Experimentally, KAgC2N2 (P-31c) has a volume of 23.02 Å³/atom (diffraction). According to PBEsol, KAgC2N2 [C2/m] has a volume of 23.6 Å³/atom.

According to SCAN+rVV10, LaAgCdP2 [P3m1] has a mean electron effective mass of 0.40 m_e.

According to HSE06, GeSi5C5Sn [P3m1] (+0.8% biaxial strain in the (0001) plane) has a density of states within about 0.4 eV of the Fermi level of 0.090 states/eV per atom.

According to optB88-vdW, PtTe2 [Pnnm] (remark: without LO-TO splitting) has a highest zone-center phonon frequency of 153 cm-1.

According to Stillinger-Weber (force field), Cd3HgS3Se [Amm2] has a bulk modulus of 61 GPa.

Experiment gives BAs (F-43m) at ambient pressure a smallest direct gap of 4.12 eV (298 K, ellipsometry). At the DD-RSH-CAM level, wurtzite BAs [P63mc] (at 4 GPa) shows a theoretical smallest direct gap of 3.127 eV.

At the HSE06 level, MgTaPt6 [Cmmm] shows a theoretical band gap of 0.00 eV.

According to SOGGA, ScPt2In [P4/mmm] has an elastic constant C13 of 122.5 GPa, an elastic constant C33 of 265.5 GPa, an elastic constant C44 of 66.17 GPa and a Poisson's ratio (Hill average) of 0.358.

At the r2SCAN level, CaMgPH [R-3m] shows a density of 2.158 g/cm³, a mean distance to the nearest neighbour of 2.262 Å, a lattice constant a of 4.196 Å, a lattice constant c of 29.18 Å and a mean distance from the Mg site to its first shell of neighbours of 1.894 Å.

At the r2SCAN+D3(BJ)-ATM level, LuCdPO [R-3m] (remark: doubtful) shows a static dielectric constant of 18.8.

At the r2SCAN level, MgCd3Sn2O8 [R-3m] shows a lowest optical phonon at the zone centre (negative if imaginary) of 71.71 cm⁻¹, a mean lattice thermal conductivity at 300 K of 9.339 W/(m K), a lattice thermal conductivity across the c axis at 300 K of 8.499 W/(m K), a lattice thermal conductivity along the c axis at 300 K of 11.02 W/(m K) and a mean lattice thermal conductivity at 300 K with a single isotope of each element of 9.524 W/(m K).

At the mTASK level, LiCrSe2 [R3m] shows a net magnetic moment of 0.75 μB/atom.

At the r2SCAN+rVV10 level, KYIn2Br6 [R3] shows a theoretical smallest direct gap of 3.637 eV.

According to PBEsol, NbPtCuAl [F-43m] has a volume of 14.8 Å³/atom.

According to HSE06, Zr3B4 [Immm] (on the lattice of Nb3B4) (remark: without LO-TO splitting) has a highest zone-center phonon frequency of 879 cm-1.

According to r2SCAN, K2MoF5 [P4/mmm] (remark: not the ground state; doubtful: two programs disagree under PBEsol; without LO-TO splitting) has a highest zone-center phonon frequency of 583 cm-1.

At the PBEsol level, LuCu4In [F-43m] (+3.6% biaxial strain in the (001) plane) (remark: without LO-TO splitting) shows a highest zone-center phonon frequency of 267 cm-1.

As measured, unstrained As2Te3 (alpha, monoclinic, C2/m) has a highest zone-centre phonon of 200 cm⁻¹ (powder, 300 K, Raman spectroscopy). According to HSE06+D3, α-As2Te3 [C2/m] (-1% biaxial strain in the (001) plane) (remark: without LO-TO splitting) has a highest zone-center phonon frequency of 215 cm-1.

According to GW (G₀W₀@PBEsol), Al2B3N5 [R3m] (at 10 GPa) has a theoretical band gap of 3.93 eV.

At the WC level, Ti2CoIn [F-43m] shows a density of states within about 0.2 eV of the Fermi level of 0.850 states/eV per atom, a mean Fermi velocity of 1.435 10⁵ m/s, a spin polarisation near the Fermi level of 98.31 % and a largest spin moment on one atom of 1.074 μB.

At the BEEF-vdW level, WSnS2Se2 [P-6m2] (remark: doubtful: it relaxed to a cell whose proportions differ from the given one's by over 8%) shows a lowest optical phonon at the zone centre (negative if imaginary) of 10.06 cm⁻¹.

At the LDA level, CsYCdBr6 [P312] shows an elastic constant C33 of 9.36 GPa, an elastic constant C44 of 6.98 GPa, a Poisson's ratio (Hill average) of 0.357, a longitudinal speed of sound in a polycrystal of 1.973 km/s, a transverse speed of sound in a polycrystal of 0.931 km/s and an elastic Debye temperature of 93.28 K.

According to rev-vdW-DF2, Ca2BiSb2 [Immm] (+2.4% biaxial strain in the (100) plane) (remark: without LO-TO splitting) has a highest zone-center phonon frequency of 171 cm-1.

According to CHGNet 0.3.0 (machine-learned potential), CaCu5-type SrPt5 (+2.4% biaxial strain in the (10-10) plane, other dimensions held) has a lowest optical phonon at the zone centre (negative if imaginary) of 52.11 cm⁻¹.